compound & space group & system & theory & remark & result & expt. \\
\hline
boron antimonide & - & ultrathin sheet & GGA-PBEsol & - & electron affinity 4.24 eV & - \\
Li5CrSi2O8 & C2 & - & PBE+U & - & volume per atom 10.9 Å^3/atom & - \\
ScSbI$_{6}$ & - & ultrathin sheet & PET-OMat-S (machine-learned potential) & - & lowest optical-branch frequency at the BZ center (negative for an imaginary mode) 30.29 cm⁻¹ & - \\
NbMo$_{2}$S$_{3}$Se$_{3}$ & P3m1, no. 156 & - & GFN1-xTB (tight binding) & doubtful: it relaxed to a cell whose proportions differ from the given one's by over 8% & density of states within about 0.2 eV of the Fermi energy 0.562 states/eV per atom & - \\
MgZnSiGeO6 & R3 & -3% biaxial strain in the (0001) plane & GGA-PBE & doubtful & hole eff. mass (directional harmonic avg.) 1.843 m_e; strain energy 27.04 meV/atom & - \\
Sc$_{2}$SeTe$_{2}$ & - & ultrathin sheet, in-plane uniaxial ε = +3%, ⊥ shortest lattice translation, other dimensions kept constant & r2SCAN meta-GGA & - & ionisation energy 5.75 eV & - \\
LaSc$_{2}$S$_{4}$I & P4/mmm, no. 123 & - & DFT-LDA & - & volume per atom 29.0 Å^3/atom & - \\
Ti & Fm-3m & - & GGA-PBE & - & volume per atom 17.3 Å^3/atom & Ti (P63/mmc): volume = 17.66 Å³/atom (diffraction) \\